Simulation summary

Gd2Mo2O7 (I4_1/a, tetragonal) by r2SCAN+U -> B0 194 GPa; vs measured: Gd2Mo2O7 (Fd-3m): bulk modulus = 151.8 GPa (powder, 295 K, synchrotron XRD in a diamond anvil cell)
MgCoZn (P4_122, tetragonal) by r²SCAN -> B0 95 GPa